Calculated properties

According to PBEsol+SOC, tetragonal NiFe₂Mn in No. 139 (remark: doubtful) has a magnetic moment of 0.5 μB per atom. At the HSEsol level, cubic Cd₂AgSc in No. 225 ((111) in-plane biaxial strain of +1.6%, no out-of-plane cell relaxation) shows a theoretical band gap of 0.0 eV. At the PET-OMAD-S (machine-learned potential) level, B2 YMg in No. 221 shows a volume of 27 Å³ per atom. Experiment gives it a volume of 27.65 Å³/atom (diffraction). According to r²SCAN, tetragonal ZnZrSc₂ in No. 99 has a density of states within about 0.2 eV of the Fermi level of 1.119 states/eV per atom, a mean Fermi velocity of 1.836 10⁵ m/s, a Drude plasma energy (mean over directions) of 2.571 eV, a Drude plasma energy (in the basal plane) of 2.806 eV, a Drude plasma energy (along c) of 2.020 eV and a resistivity times mean free path, ρλ (mean over directions) of 20.35 10⁻¹⁶ Ω m². At the TPSS level, tetragonal Pt₂RhSc in No. 123 (at the lattice parameters of ScRhAu₂) shows a density of states within about 0.2 eV of the Fermi level of 0.944 states/eV per atom and a mean Fermi velocity of 3.880 10⁵ m/s. At the rev-vdW-DF2 level, Li2HgSiSe4 in I-42m shows a bulk modulus of 36 GPa. At the SevenNet-l3i5+D3(BJ) (machine-learned potential) level, CaMg5Se6 in C2/m (-1% biaxial strain in the (100) plane) shows a volume of 21 Å³ per atom. At the r²SCAN level, trigonal Al₃InN₂As₂ in No. 156 (remark: without LO-TO splitting) shows a highest zone-center phonon of 733 cm⁻¹. According to vdW-DF3-opt1, RbK2P in Fm-3m has a formation energy of -0.3 eV per atom. At the HSE06 level, open-framework Si (Si24) in No. 63 (ε_biax = +1% in the (010) plane) (remark: without LO-TO splitting) shows a highest zone-center phonon of 536 cm⁻¹. In the lab, unstrained Si (Fd-3m) shows a highest zone-centre phonon of 521 cm⁻¹ (at room temperature, by Raman spectroscopy). According to PBEsol, trigonal AlIn₅N₃As₃ in No. 156 (remark: without LO-TO splitting) has a highest zone-center phonon of 524 cm⁻¹. According to r²SCAN, tetragonal Cd₃S₂Te in No. 119 has a highest zone-centre vibration of the computed cell of 275.4 cm⁻¹.